Computed values

With r2SCAN meta-GGA, we obtain for La₃As₂S (Immm, orthorhombic) a ΔE_f of -2.06 eV per atom.

With HSE06 hybrid DFT, we obtain for 6H-perovskite Ru₂CaBa₃O₉ a calculated lowest direct bandgap of 2.74 eV.

Calculations on ZnCd₂MgTe₄ (I4̄, tetragonal) with HSE06+D3 yield a ΔE_f of -0.60 eV per atom.

Calculations on PbCe₂H₂ (I4/mmm, tetragonal) with r2SCAN meta-GGA yield a ΔE_f of -0.74 eV per atom.

Calculations on the (100) surface of C14H12N4S2F2 (P-1) with r2SCAN+rVV10 yield a surface formation energy of 0.13 J m-2.

With r2SCAN meta-GGA, we obtain for Al₂SrSb₂O₇ (R3̄, rhombohedral) an atomic volume of 16.1 Å³/atom.

Calculations on the (100) CdCu₂GeTe₂S₂ surface (C2, monoclinic) with r2SCAN meta-GGA yield a surface formation energy of 0.30 J m-2.

With r2SCAN+rVV10, we obtain for BiSr₄AsO (I4mm, tetragonal) a net spin moment of 0.00 μ_B/atom.

Calculations on AgRbTe (P6₃/mmc, hexagonal) with r2SCAN+rVV10 yield a ΔE_f of -0.75 eV per atom.

Calculations on MnCo₃O₈ (P6₃mc, hexagonal) with r2SCAN+U yield a shear modulus G of 90 GPa and a Young's modulus of 228 GPa.

With r2SCAN meta-GGA, we obtain for Mo₂NbO₆ (P4₂/mnm, tetragonal) a ρ of 6.11 g/cm³, an energy above the lowest-energy combination of other phases of 54 meV per atom and a cohesive energy of 6.16 eV per atom.

With r2SCAN+U linear response, we obtain for CoNiLa₂O₆ (P2₁/c, monoclinic) (transition: Curie) a mean-field T_C from linear-response exchange parameters of 606 K, a θ_CW (linear response) of 593 K, a magnon bandwidth from linear-response theory of 454 meV and a linear-response spin-wave stiffness constant of 421 meV Å².

Calculations on Mg2NiH4 (Imm2) with r2SCAN meta-GGA (remark: the crystal is unstable) yield a ΔE for H₂ release of 0.72 eV per molecule.

Calculations on RbAg2FeV2O8 (P-3) with r2SCAN+U yield a shear modulus G of 35 GPa and a Young's modulus of 94 GPa.

Calculations on BiAlMg₁₄ (P6̄m2, hexagonal) with r2SCAN meta-GGA yield a B_0 of 42 GPa.

Calculations on Cu₂Y₂O₅ (Pna2₁, orthorhombic) with r2SCAN+U yield a ρ of 5.42 g/cm³ and an energy above the lowest-energy combination of other phases of 20 meV per atom.

With r2SCAN+U+rVV10, we obtain for MnCuO₂ (C2/m, monoclinic) a ρ of 5.46 g/cm³ and an energy above the lowest-energy combination of other phases of -27 meV per atom. In the lab, it shows a density of 5.34 g/cm³ (crednerite).

With the RPA on the volume (on PBEsol's orbitals), we obtain for β-sodium monouranate (Pbca, orthorhombic) a RPA atomic volume of 14.54 Å³/atom. When Na2UO4 (Pccn) is measured, the volume is 14.49 Å³/atom (diffraction).

With SCAN, we obtain for IrMn₅ (Cmmm, orthorhombic) a ρ of 9.50 g/cm³ and a total DOS at the Fermi energy of 0.39 per eV per atom.

With r2SCAN meta-GGA, we obtain for Ag3BiTe3 (R-3) a net spin moment of 0.00 μ_B/atom.

Calculations on the (010) V₄Bi₆BaO₂₀ surface (P1̄, triclinic) with r2SCAN meta-GGA (remark: perhaps lowered by a distortion) yield a surface formation energy of 0.56 J m-2.

Calculations on Cd₅TeSe₄ (P3m1, trigonal) with r2SCAN meta-GGA yield a ρ of 5.55 g/cm³, an energy above the lowest-energy combination of other phases of 12 meV per atom and a cohesive energy of 2.49 eV per atom.

With PET-OMat corrected by r2SCAN, by classical dynamics, we obtain for Ti2VO5 (C2/c) a mean α_L (300–1200 K) from MD with a DFT-corrected interatomic potential of 8.7 ppm/K.

With r2SCAN meta-GGA, we obtain for the (110) GaNa₅Ge₂ surface (Ibam, orthorhombic) a vacuum work function of 2.38 eV.

With derived from ABINIT (r2SCAN) and from the RPA on formation and cohesion (on r2SCAN's orbitals), we obtain for CdBa (Pm3̄m, cubic) an absolute difference between the RPA and DFT formation energies of 0.029 eV per atom.

With r2SCAN+rVV10, we obtain for ATH (Al(OH)₃) (P2₁2₁2₁, orthorhombic) a ρ of 2.80 g/cm³, an energy above the lowest-energy combination of other phases of -12 meV per atom and a cohesive energy of 4.68 eV per atom. Experiment gives Al(OH)3 (P21/c) a cohesive energy of 716.42 kcal/mol (enthalpy of atomisation at 298.15 K). Experiment gives Al(OH)3 (hydrargillite, P21/c) a density of 2.4 g/cm³.

Calculations on SnVO4 (Cmmm) with r2SCAN+U yield a ΔE_f of -2.19 eV per atom.

With r2SCAN meta-GGA, we obtain for AlZr4N3 (Pm-3m) a calculated VBM–CBM gap of 0.00 eV.

Calculations on the (110) Ru₂TiHf surface (Fm3̄m, cubic) with r2SCAN meta-GGA yield a surface formation energy of 2.62 J m-2.

With r2SCAN meta-GGA, we obtain for RhMnTi₂ (Fm3̄m, cubic) an atomic volume of 13.8 Å³/atom.

With r2SCAN meta-GGA, we obtain for AlZnAg₆ (P6̄m2, hexagonal) a net spin moment of 0.00 μ_B/atom.

Calculations on Ca3Al2O6 (C2/m) with r2SCAN meta-GGA yield a shear modulus G of 31 GPa and a Young's modulus of 78 GPa. As measured, Ca3Al2O6 (Pa-3) has a Young's modulus of 145 GPa.